DFT results

## LiErS2 (R-3m), (11-20) surface, 3.9 Å film
HSE06 hybrid DFT results
maximum local spin moment: 2.970 μ_B

## tetragonal B2FeNb2 (P4/mbm)
r2SCAN meta-GGA results
remark: doubtful
E_f: -0.7 eV/atom

## cubic Br6Cs2Mo (Fm-3m), Al at the Mo position, 1 of 4 replaced
r2SCAN meta-GGA results
ΔE_sub: -1.4 eV

## monoclinic Au2Sn2Sr (P2_1/m), (010) slab, thickness t = 4.6 Å
r²SCAN+SOC results
electronic DOS in a window of about ±0.2 eV centered on the Fermi energy: 0.450 states/eV per atom

## monoclinic SnTe2Y3 (C2/c), P at the Te position (site 2 of 2), 1 of 12 replaced
r2SCAN meta-GGA results
ΔE_sub: -0.4 eV

## MgZnGa (C2/m), (100) surface, 11.3 Å film
HSE06 hybrid DFT results
remark: doubtful: it includes the strain energy of another functional's geometry
surface energy γ: 0.8 J m-2

## tetragonal PdTa5W4 (P4/mmm)
r2SCAN meta-GGA results
calculated VBM–CBM gap: 0.0 eV

## monoclinic CsK2Pt2RbTe4 (C2)
HSE06 hybrid DFT results
volume: 35 Å³/atom

## CaIn2O4 (Cmcm)
r²SCAN+rVV10 results
calculated VBM–CBM gap: 2.4 eV
measured: CaIn2O4 (Pnma): band gap 3.2 eV (powder, approximate, RuO2-loaded photocatalyst)

## hexagonal Cu2V (P6/mmm), (10-10) slab, thickness t = 14.3 Å
optB86b-vdW results
electronic DOS in a window of about ±0.2 eV centered on the Fermi energy: 0.840 states/eV per atom

## hexagonal InLaPdPt (P6_3mc), (10-10) slab, thickness t = 8.0 Å
HSE06 hybrid DFT results
remark: doubtful: it includes the strain energy of another functional's geometry
surface energy γ: 1.4 J m-2

## TlZnCl3 (C2/m), (001) surface, 9.7 Å film
HSE06 hybrid DFT results
calculated minimum direct band gap: 5.306 eV

## trigonal Cd4S5Te3Zn4 (P3m1), neutral Zn vacancy (next to 3 S and 1 Te), 48 atoms per supercell, pure elements as reference
WC results
remark: doubtful: it includes the strain energy of another functional's geometry
formation enthalpy: 2.7 eV

## BaAl4 (I4/mmm), under -1.5% of biaxial strain in the (001) plane
r²SCAN+D4 results
electronic DOS in a window of about ±0.4 eV centered on the Fermi energy: 0.264 states/eV per atom

## MgAcReO6 (P312), (11-20) surface, 10.5 Å film
HSE06 hybrid DFT results
electron affinity χ: 5.2 eV

## Y2Sc3InN6 (P2/m)
r2SCAN meta-GGA results
calculated max. energy gap near E_F: 0.959 eV
calculated energy of the lowest unoccupied state relative to the highest occupied state: 0.959 eV

## hexagonal Ge2Mn6P (P-62m)
r2SCAN meta-GGA results
net magnetic moment μ: 2.0 μB/atom

## ε-Mn4N
BEEF-vdW results
volume: 12 Å³/atom
measured: volume 11.57 Å³/atom (diffraction)

## O3SiV, (001) thin film, thickness t ≈ 10 Å (ordered-cell indices), S substitution at the outermost O sites
HSE06 hybrid DFT results
calculated VBM–CBM gap: 1.4 eV

## Ag2GaBO4 (I-4)
HSE06 hybrid DFT results
volume: 11 Å³/atom

## orthorhombic In2Te (Cmcm), (010) slab, thickness t = 19.4 Å
DFT (PBEsol) results
surface energy γ: 0.4 J m-2

## monoclinic MoO6Sr3 (P2_1/c), Se at the O position (site 3 of 3), 1 of 24 replaced
HLE17 results
calculated max. energy gap near E_F: 1.845 eV
calculated energy of the lowest unoccupied state relative to the highest occupied state: 1.845 eV

## monoclinic Co2MnSe6 (C2/m)
DFT-LDA results
net magnetic moment μ: 0.3 μB/atom

## hexagonal Cl2Ni (P6_3mc)
MGGAC results
maximum local spin moment: 1.640 μ_B
measured: Cl2Ni (R-3m): ordered moment 2.11 μB (for Ni)

## alpha-N3Rb, Ca at the Rb position, 1 of 8 replaced
HSE06 hybrid DFT results
calculated max. energy gap near E_F: 4.933 eV
calculated energy of the lowest unoccupied state relative to the highest occupied state: 0.000 eV

## monoclinic Ag2Fr2HfSe4 (C2), Pt at the Ag position (site 1 of 2), 1 of 8 replaced
optPBE-vdW results
cell spin magnetic moment: 1.001 μ_B
maximum local spin moment: 0.404 μ_B

## CoPd2 (Immm), (001) surface, 12.1 Å film
BEEF-vdW results
vacuum work function: 4.8 eV

## orthorhombic NbTe5 (Cmcm), Hf at the Nb position, 1 of 6 replaced
optB88-vdW results
remark: doubtful: the cells may differ in a second way, such as a distortion that only some of them made, so their differences needn't come from the stated change
electronic DOS in a window of about ±0.4 eV centered on the Fermi energy: 0.384 states/eV per atom

## tetragonal PdZn2Zr2 (P4/mbm)
vdW-DF-C09 results
remark: doubtful: it includes the strain energy of another functional's geometry
E_f: -0.4 eV/atom

## monoclinic Ge3PbS8Se2Sn8Te2 (Cm)
r2SCAN meta-GGA results
calculated density: 5.183 g cm⁻³
average nearest-neighbor distance ⟨d_NN⟩: 2.640 Å
cell length a: 6.072 Å
b: 17.99 Å
unit-cell edge length c: 11.99 Å
angle between the a and c axes of the conventional cell: 90.66 deg

## tetragonal Ge3Mg4Sr (P4/mmm), Ca at the Sr position, 1 of 4 replaced
HSE06 hybrid DFT results
electronic DOS in a window of about ±0.4 eV centered on the Fermi energy: 0.119 states/eV per atom

## cubic SnTi3 (Pm-3m), Zn at the Sn position, 1 of 8 replaced
DFT-LDA results
electronic DOS in a window of about ±0.4 eV centered on the Fermi energy: 1.499 states/eV per atom